Computed values

Al$_2$NP [R3m, no. 160], (0001) in-plane biaxial strain of +1.5% by PBE → energy relative to the unstrained cell 4.766 meV/atom, mean in-plane stress, positive in tension 3.285 GPa
Na$_3$LuV$_2$O$_8$ [P2$_1$/c, no. 14] by PBE+U → volume 14.1 Å³/atom
kagome iron monogermanide, shear strain of +3.6% between the [0001] and [1$\bar{1}$00] directions by r2SCAN → calculated band gap 0.00 eV; vs lab value: unstrained FeGe (hexagonal kagome (CoSn type), P6/mmm): band gap = 0 eV (metallic, no gap)
ordered Hf$_{0.25}$Zr$_{0.25}$Ti$_{0.5}$IrSi [Pm, no. 6], shear strain of +3% between the [100] and [010] directions by PBE → mean distance to the nearest neighbour 2.517 Å, shortest distance from Ir to its first shell of neighbours 2.399 Å, longest distance from Ir to its first shell of neighbours 2.522 Å